Computed values

We ran OFR2 on ScAuAg (space group I4mm) (+2% uniaxial strain along [110], other dimensions held) and found that its calculated energy gap is 0.00 eV.

We ran GGA-PBEsol on Cu4TiTeS3 (space group Cm) and found that its V/N is 18.1 Å3/atom.

We ran PET-MAD-S 1.6 (machine-learned potential) on Na4BaBi2 (space group R-3m) and found that its elastic constant C44 is 11.60 GPa, its Poisson's ratio from the Hill-averaged bulk and shear moduli is 0.207, its polycrystalline longitudinal sound velocity is 2.950 km/s, its transverse sound velocity vt of the polycrystalline aggregate is 1.794 km/s and its θD from elastic constants is 183.6 K.

When PbSnTeSe (space group P21/m) (+1.2% shear, axes [100] and [010]) is calculated with r²SCAN, the avg. NN distance rNN is 3.052 Å, the d_min(Pb–first shell) is 3.127 Å and the longest Pb–neighbour distance in the first coordination sphere is 3.235 Å.

We ran r²SCAN on AlN (space group Fm-3m) (+1.6% uniaxial strain along [111], other dimensions held) and found that its strain energy Es is 4.569 meV per atom and its σ (uniaxial, tension positive) is 11.39 GPa.

When defect chalcopyrite mercury thiogallate is calculated with B1WC, the calculated energy gap is 2.59 eV. In experiments on it, the band gap is 2.84 eV.

When BaCuAs2 (space group Cmcm) (-1% biaxial strain in the (001) plane) is calculated with GGA-PBEsol, the V/N is 21.6 Å3/atom.

We ran optB88-vdW on Ba2Zn3Ga (space group Pmm2) and found that its near-Fermi-level density of states (DOS, window half-width ≈ 0.2 eV) is 0.877 states/eV per atom.

We ran r2SCAN+rVV10 on Sc4HfZrCo6 (space group I4/mmm) (remark: doubtful: it includes the strain energy of another functional's geometry) and found that its E_f is -0.37 eV/atom.

When Ba3La (space group Fm-3m) is calculated with PET-OMat-S (machine-learned potential), the E_f is 0.17 eV/atom.

When Cu2HgGeSe2Te2 (space group Fmm2) (+0.8% biaxial strain in the (010) plane) is calculated with r²SCAN, the lowest optical-branch frequency at the BZ center (negative for an imaginary mode) is 27.23 cm-1.

We ran GGA-PBEsol on Cu2AsTe (space group P-6m2) and found that its resistivity–mean free path product in the basal plane is 9.162 10⁻¹⁶ Ω m² and its bulk resistivity × MFP, c direction is 6.825 10⁻¹⁶ Ω m².

We ran r²SCAN on Y2S (space group P4/nmm) and found that its intrinsic resistivity at 300 K is 57.6 μΩ cm.

When CsCl-type cobalt monosilicide (space group Pm-3m) is calculated with r²SCAN, the cell length a is 2.763 Å, the theoretical density is 6.852 g/cm3 and the avg. NN distance rNN is 2.393 Å. Experiment gives CoSi (cubic, P213) a density of 6.6 g/cm³.

When Mg2Pb2SSe3 (space group P3m1) is calculated with r²SCAN, the calculated energy gap is 1.32 eV.

We ran r2SCAN+D3(BJ)-ATM on cubic trivanadium silicide (-1% uniaxial deformation along [110]) and found that its near-Fermi-level density of states (DOS, window half-width ≈ 0.2 eV) is 1.362 states/eV per atom, its strain energy Es is -0.375 meV per atom and its σ (uniaxial, tension positive) is -0.676 GPa.

When zirconium germanate (space group Cmmm) is calculated with r²SCAN, the longest Zr–neighbour distance in the first coordination sphere is 2.119 Å.

We ran SOGGA on LiHfPdGa (space group F-43m) and found that its E_f is -0.63 eV/atom.

When Ga8TeSe7 (space group P3m1) (+1.5% uniaxial deformation along [11-20]) is calculated with PET-MAD-S 1.6+D3(BJ) (machine-learned potential) (remark: without LO-TO splitting), the highest-frequency Γ mode without LO–TO splitting is 306 cm-1.

We ran GGA-PBEsol on MgPtCu4 (space group F-43m) and found that its intrinsic resistivity at 300 K is 10.2 μΩ cm.

When Cs3RbLi2P2 (space group Pm) (-3% uniaxial deformation along [100]) is calculated with r²SCAN, the εs is 14.1.

When InBNP (space group P3m1) (under 7.5 GPa pressure) is calculated with PET-OMAD-S (machine-learned potential), the V/N is 13.1 Å3/atom.

We ran GGA-PBEsol on Rb2Ag2SeTe (space group P-6m2) and found that its elastic constant C44 is 12.40 GPa, its Poisson's ratio from the Hill-averaged bulk and shear moduli is 0.270, its polycrystalline longitudinal sound velocity is 3.082 km/s, its transverse sound velocity vt of the polycrystalline aggregate is 1.731 km/s and its θD from elastic constants is 182.3 K.

When InAl4AsSb4 (space group R3m) (-0.75% uniaxial deformation along [11-20]) is calculated with CHGNet 0.3.0 (machine-learned potential), the V/N is 29.5 Å3/atom.